Computed values

crystal, symmetry, system, functional, V/N [A^3/atom], measured
MgBe2Zn2S5, "R3m, No. 160", ε_biax = -3% in the (10-10) plane, HSE06, 17.5, -
Mn3CdGe2, "P6/mmm, No. 191", -, SevenNet-0 (machine-learned potential), 16.5, -
SrMoS3, "Pm-3m, No. 221", at 6 GPa, LDA, 19.6, -
SnMn3STe3, "P3m1, No. 156", -, SevenNet-l3i5 (machine-learned potential), 32.7, -
ScZrBi, "P4/nmm, No. 129", -, WC, 23.8, -
PbB2Se4, "I422, No. 97", -, MACE-MPA-0 (machine-learned potential), 23.4, -
Ti2Nb2CrN5, "R3m, No. 160", -, r²SCAN, 9.9, -
ScSi2, Fm-3m, -, PBEsol, 19.4, ScSi2 (P6/mmm): volume = 15.02 Å³/atom (diffraction)